First-principles data

With SCAN+rVV10, we obtain for Ti8C6SbAs [P2/m] a density of electronic states g(E) within roughly 0.4 eV on either side of the Fermi level of 0.523 states/eV per atom. With vdW-DF-cx, we obtain for a neutral copper monovacancy (V_Cu) in Sc2Cu2Bi intermetallic [P4/mbm, #127] (30-atom host supercell) a density of electronic states g(E) within roughly 0.4 eV on either side of the Fermi level of 0.626 states/eV per atom. With HSE06 hybrid DFT, we obtain for Fe substituting for Sn in Sn2TiO4 [P42/mbc] (1 in 8) a computed max. energy gap near EF of 1.946 eV, a computed occupied-unoccupied gap of 1.946 eV, a total spin moment per cell of 4 μ_B and a maximum site-projected spin moment of 3.399 μ_B. Experiment gives undoped Sn2TiO4 (P42/mbc) a band gap of 1.5 eV (powder, surface photovoltage spectroscopy). With DFT-LDA, we obtain for Si substituting for C (site 4 of 4) in Ti5Mo2C7 [R-3m] (14.3% Si) a density of electronic states g(E) within roughly 0.4 eV on either side of the Fermi level of 0.418 states/eV per atom.